Computed values

compound & symmetry & case & method & cell volume per atom [Å^3/atom] & expt. \\
\hline
10H-SiC & P3m1, No. 156 & - & r²SCAN & 10.3 & volume = 10.34 Å³/atom (diffraction) \\
Ge7Si & Pmm2 & - & GFN1-xTB (tight binding) & 24.0 & - \\
monoclinic SnGe$_3$Te$_4$ & Pm, No. 6 & -3% biaxial strain in the (001) plane & rev-vdW-DF2 & 27.6 & - \\
tetragonal Ba$_2$ZrHfO$_6$ & P4/mmm, No. 123 & started as P4mm & PBE & 15.0 & - \\